Computed values

At the HSE12s level, Pd$_2$AgCu$_2$In (P$\bar{6}$m2, hexagonal) (16 GPa) shows a computed electronic band gap of 0.0 eV.
At the r2SCAN level, CsAgCdS2 (P2/c) shows a computed electronic band gap of 2.4 eV. In experiments on CsAgCdS2 (alloy, I4/mmm), the band gap is 2.42 eV (diffuse reflectance).
At the HSE06 level, NaBa$_2$O$_6$At (Fm$\bar{3}$m, cubic) shows a computed electronic band gap of 2.9 eV.
At the r2SCAN-L level, VMo$_2$TaS$_8$ (P3m1, trigonal) shows a computed electronic band gap of 0.0 eV.